Calculated properties

CaH4S2Br2 in C2/m
functional: vdW-DF-cx
lowest zone-center optical phonon frequency (negative if imaginary): -230.4 cm⁻¹

Ca2S2Se2Sn in No. 55
functional: DFT-PBEsol
remark: doubtful: the gap is so narrow that the bands may be inverted
average electron effective mass: 0.29 m_0

zinc-blende CdSe
functional: DFT-r2SCAN
average volume per atom: 28.9 Å³ per atom
measured: CdSe (P63mc): volume = 28.05 Å³/atom (diffraction)

C3CrSiTi in No. 156
functional: DFT-HSE06
elastic modulus C44: 5.51 GPa
maximum local spin moment: 2.112 Bohr magnetons
νH: 0.399

InAl2P3 in Imm2, at 1 GPa
functional: HLE17
theoretical band gap: 2.53 eV

Ba2S4Sn in No. 40
functional: DFT-r2SCAN
density: 4.028 g/cm³
⟨dNN⟩: 2.587 Å
a-axis lattice constant: 10.41 Å
cell parameter along the b axis: 10.85 Å
lattice parameter c: 7.620 Å
average nearest-neighbor distance at the 4-coordinate Sn site: 2.410 Å
measured: Ba2S4Sn (α, monoclinic, P21/c): density = 4.24 g/cm³ (X-ray diffraction)

Ag4ScY in No. 12, under biaxial strain of +1.5% in the (010) plane
functional: DFT-PBEsol
average DOS within approximately ±0.2 eV of the Fermi level: 0.415 states/eV per atom
strain energy Es: 2.954 meV/atom
mean in-plane stress σ∥ (positive = tensile): 1.651 GPa

ordered InP0.5As0.5 in No. 160
functional: N12
lowest zone-center optical phonon frequency (negative if imaginary): 40.38 cm⁻¹

Y2Sc2AlN5 in R3m, +2% uniaxial strain along [1-100], other dimensions held
functional: DFT-HSE06
theoretical band gap: 1.11 eV

BaCdF2H2O2 in No. 6
functional: DFT-r2SCAN
theoretical band gap: 3.78 eV

IrN2 in P21/c, -1.2% biaxial strain in the (010) plane
functional: r2SCAN+D3(BJ)-ATM
strain energy Es: 8.043 meV/atom
mean in-plane stress σ∥ (positive = tensile): -12.08 GPa

Ge8Pb3Sn in No. 25, under 0.5 GPa pressure
functional: SevenNet-0 (machine-learned potential)
remark: doubtful: it relaxed to a cell whose proportions differ from the given one's by over 8%; without LO-TO splitting
ω_max(Γ): 213 cm⁻¹

alpha-CdSO4 in Pmn21
functional: HSE06+BSE
index of refraction n at a wavelength of 589 nm accounting for electron-hole attraction: 1.812

AlCuPt in No. 44
functional: PET-OMat-S (machine-learned potential)
formation energy per atom: -0.60 eV per atom

Ge3Si5 in R3m
functional: DFT-HSE06
theoretical band gap: 0.96 eV

ScTiFe4 in F-43m
functional: LDA (VWN)
remark: doubtful
average DOS within approximately ±0.2 eV of the Fermi level: 0.873 states/eV per atom
spin polarization near the Fermi level: 16.56 %
maximum local spin moment: 1.798 Bohr magnetons

Ga5AlP4As2 in Pmm2
functional: PBE0
theoretical lowest direct bandgap: 2.762 eV

Au5Mn in No. 189, under 6 GPa pressure
functional: TM
average DOS within approximately ±0.2 eV of the Fermi level: 0.414 states/eV per atom
spin polarization near the Fermi level: -30.00 %
maximum local spin moment: 3.993 Bohr magnetons

HgKRbTe in No. 216
functional: r2SCAN+D3(BJ)
formation energy per atom: -0.92 eV per atom

Zr3Nb3SiAs2 in P-62m
functional: DFT-r2SCAN
formation energy per atom: -0.85 eV per atom

Ba2BiLuO6 in No. 148
functional: HSE06+BSE
remark: doubtful
binding energy of the lowest zero-momentum exciton: 0.556 eV
index of refraction n at a wavelength of 589 nm accounting for electron-hole attraction: 2.246

BiBrCaS2 in No. 12
functional: WC
formation energy per atom: -1.38 eV per atom

cubic antiperovskite Sr3GeO in Pm-3m
functional: r2SCAN0
average volume per atom: 25.5 Å³ per atom
measured: Sr3GeO (Pnma): volume = 25.73 Å³/atom (diffraction)

As3B6PSb2 in No. 1
functional: PET-OMat-S (machine-learned potential)
K0: 117 GPa